Simulation summary

KYFeCl6 (P312)
functional: WC
remark: doubtful: it includes the strain energy of another functional's geometry
energy of formation: -1.94 eV per atom

Ni9GeSb2 (P4/mmm, #123), under uniaxial strain of -3% in the [001] direction
functional: r²SCAN
mean transverse strain: 1.143 %

Cs2GeF6 (Fm-3m, #225)
functional: GGA-PBEsol
volume: 20.0 Å³ per atom
expt.: volume = 20.18 Å³/atom (diffraction)

C7H10NO5P (P-1), at 2 GPa
functional: optB86b-vdW
hole mass (harmonic mean over directions): 1.996 m_e

ZnIn2SnP4 (Pmm2, #25)
functional: WC
remark: doubtful: it includes the strain energy of another functional's geometry
energy relative to the I-42m order: 26.22 meV/atom

Y2TiCu6 (P6/mmm, #191)
functional: HSE
density of states within about 0.2 eV of the Fermi level: 0.608 states/eV per atom

ScGeSbS4 (R3m, #160), lattice parameters set to ScGeSbSe4 values
functional: SCAN
calculated smallest direct gap: 0.689 eV

ordered Ba0.5Sr0.5Co2O4 (P-3, #147), under uniaxial strain of +1.5% in the [0001] direction
functional: HSE
largest spin moment on one atom: 2.914 μB